Computed values

## HfZr2V2N5 [R-3m], neutral Hf vacancy, 40-atom cell, from the pure elements
PET-OMat-S (machine-learned potential) results
energy of formation: 3.17 eV

## ZnVO3 [Pnma, No. 62], (0 0 1) surface, 7.5 Å slab
r²SCAN results
E_surf: 1.12 J m⁻²

## BaAuAl2Ge [I4mm, No. 107], (1 0 0) surface, 6.6 Å slab
GGA-PBEsol results
vacuum work function: 3.57 eV

## orthorhombic lanthanum scandium oxide [Pnma, No. 62]
HSE results
computed largest eigenvalue gap in the neighborhood of the Fermi level: 5.872 eV
computed E_LUMO − E_HOMO: 5.872 eV
experiment: band gap 6.0 eV (onset of optical conductivity)

## FeGa [R-3m, No. 166]
SOGGA results
electronic DOS in a window of about ±0.4 eV centered on the Fermi energy: 0.719 states/eV per atom
spin polarization around the Fermi energy: -38.01 %
maximum local spin moment: 2.314 μ_B

## iridium sesquisulfide [Pbcn, No. 60], (0 1 0) surface, 12.0 Å slab
N12-SX results
computed minimum direct band gap: 0.968 eV

## Sc2Cu2Zn [P4/mbm], (100) surface, 7.0 Å film
r²SCAN results
electronic DOS in a window of about ±0.2 eV centered on the Fermi energy: 0.809 states/eV per atom

## In2Ga3P2Sb3 [Cm]
vdW-DF3-opt1 results
computed bandgap: 0.00 eV

## BaSc2As2 [I4/mmm], (101) surface, 4.2 Å film
r²SCAN results
mean nearest-neighbour (NN) spacing: 2.785 Å
slab thickness between the outermost nuclei: 2.373 Å
minimum interatomic distance: 2.648 Å

## D019 Ni3In, (10-10) surface, 4.6 Å slab
r²SCAN results
remark: doubtful: it includes the strain energy of another functional's geometry
E_surf: 1.35 J m⁻²

## Zr2Ni2GaSb [Fdd2, No. 43], Sc substitutional on Zr, 1 of 8 replaced
HSE results
computed largest eigenvalue gap in the neighborhood of the Fermi level: 0.567 eV
computed E_LUMO − E_HOMO: 0.000 eV

## YIrSi [Pnma, No. 62], (0 1 0) surface, 8.4 Å slab
HSE results
vacuum work function: 3.66 eV